First-principles data

Calculations on hexagonal NbMo2ReS8 [P-6m2] with PBE+D3(BJ) yield a N(E) within ~0.4 eV of E_F of 0.395 states/eV per atom, a spin polarization ratio near the Fermi energy of 9.02 % and a highest spin moment of any atom of 0.359 μ_B.
Calculations on hexagonal ordered LaPd2Ga1.5Al1.5 [P6/mmm] (+2% biaxial strain in the (10-10) plane) with revPBE yield a N(E) within ~0.4 eV of E_F of 0.430 states/eV per atom.
Calculations on orthorhombic ZrWMo2S8 [Pmm2] (-2% uniaxial strain along [100]) with GFN1-xTB (tight binding) (remark: doubtful: it relaxed to a cell whose proportions differ from the given one's by over 8%) yield a N(E) within ~0.4 eV of E_F of 0.333 states/eV per atom, an E_strain of 2.941 meV per atom and a σ (uniaxial, tension positive) of -2.728 GPa.
Calculations on monoclinic ZrVSe4 [Pc] (-3.6% biaxial strain in the (001) plane) with r2SCAN yield a N(E) within ~0.4 eV of E_F of 0.280 states/eV per atom, a spin polarization ratio near the Fermi energy of 56.12 % and a highest spin moment of any atom of 1.393 μ_B.
With TPSS, we obtain for stannite-type Cu2CoSiS4 (at 5 GPa) a N(E) within ~0.4 eV of E_F of 0.271 states/eV per atom and a highest spin moment of any atom of 1.990 μ_B.
With r2SCAN, we obtain for monoclinic Ir2CoNi5Si8 [Pm] (+3% biaxial strain in the (001) plane) a N(E) within ~0.4 eV of E_F of 0.308 states/eV per atom.
With PBEsol, we obtain for trigonal ZrTa2C3 [P-3m1] (+3.6% biaxial strain in the (0001) plane, other dimensions held) a N(E) within ~0.4 eV of E_F of 0.292 states/eV per atom, an E_strain of 60.66 meV per atom and an average in-plane stress (tensile positive) of 22.18 GPa.
With PBE, we obtain for rhombohedral YFe3 [R-3m] (+0.8% biaxial strain in the (0001) plane) a N(E) within ~0.4 eV of E_F of 1.006 states/eV per atom, a spin polarization ratio near the Fermi energy of -20.34 %, a highest spin moment of any atom of 2.244 μ_B, an E_strain of 0.982 meV per atom and an average in-plane stress (tensile positive) of 1.335 GPa. When unstrained YFe3 (R-3m) is measured, the ordered moment is 1.77 μB (polycrystal, for Fe, 2 K, mean over Fe sites).
Calculations on TaSi3C4 [P3m1] (+1.6% uniaxial strain along [11-20], other dimensions held) with GFN1-xTB (tight binding) yield a N(E) within ~0.4 eV of E_F of 0.260 states/eV per atom.
Calculations on PbSi11 [P3m1] with LDA (remark: doubtful) yield a N(E) within ~0.4 eV of E_F of 0.115 states/eV per atom.
With AM05, we obtain for perovskite strontium cobaltite (spins ferromagnetic) a N(E) within ~0.4 eV of E_F of 0.723 states/eV per atom, a spin polarization ratio near the Fermi energy of -71.51 % and a highest spin moment of any atom of 1.810 μ_B. In experiments on SrCoO3 (cubic perovskite, Pm-3m), the ordered moment is 2.1 μB (polycrystal, for Co, electrochemical synthesis).
Calculations on rhombohedral Hf3Ti4N7 [R-3m] with r2SCAN yield a N(E) within ~0.4 eV of E_F of 0.369 states/eV per atom.
Calculations on monoclinic TiHfCN [Cm] (-1.5% uniaxial strain along [010]) with r2SCAN yield a N(E) within ~0.4 eV of E_F of 0.263 states/eV per atom.
Calculations on WFeCo2P2 [Pmc21] with vdW-DF yield a N(E) within ~0.4 eV of E_F of 0.749 states/eV per atom, a spin polarization ratio near the Fermi energy of -11.23 % and a highest spin moment of any atom of 2.026 μ_B.
With GFN1-xTB (tight binding), we obtain for orthorhombic NbW2MoSe8 [Imm2] (+0.75% biaxial strain in the (010) plane) a N(E) within ~0.4 eV of E_F of 0.317 states/eV per atom, an E_strain of 1.150 meV per atom and an average in-plane stress (tensile positive) of 1.220 GPa.
With r2SCAN, we obtain for Nb2WMoS8 [P3m1] (+3% biaxial strain in the (0001) plane) (remark: doubtful) a N(E) within ~0.4 eV of E_F of 0.357 states/eV per atom.